Calculated properties

With MS2, we obtain for Ca3SiO (No. 221) a calculated band gap of 0.3 eV. Measurements on Ca3SiO (Pnma) find a band gap of 0.87 eV (powder, diffuse reflectance).
With PBE+D3(BJ), we obtain for Sn2SSe3 (Pm) (+1.6% uniaxial strain along [001]) a lattice constant a of 5.909 Å, a lattice parameter b of 3.782 Å, a lattice constant c of 6.667 Å, a theoretical density of 5.644 g/cm3, a nearest-neighbor distance averaged over all atoms of 2.669 Å and a shortest S nearest-neighbour distance of 2.616 Å.
Calculations on WVSeTe3 (No. 156) with rev-vdW-DF2 yield a theoretical density of 8.027 g/cm3, a nearest-neighbor distance averaged over all atoms of 2.652 Å, a lattice constant a of 3.496 Å, a lattice constant c of 13.61 Å and an average distance from the V site to its 6 nearest neighbors of 2.610 Å.
Calculations on Si3CO8 (No. 12) (at 8 gigapascals) with HSE06@PBE yield a calculated band gap of 5.1 eV.
With GGA-PBE, we obtain for Hf3ZrO8 (Amm2) (+0.5% uniaxial strain along [001]) an atomic volume of 11 Å³ per atom.
With HSE06@PBE, we obtain for InAl2As3 (No. 156) a calculated Eg (direct) of 1.579 eV.
With HSE06@PBE, we obtain for Zn3SSeTe (No. 156) ((11-20)-plane biaxial strain: +1.5%) a calculated Eg (direct) of 0.897 eV.
With GGA-PBE, we obtain for Au2Se3 (No. 43) an atomic volume of 24 Å³ per atom.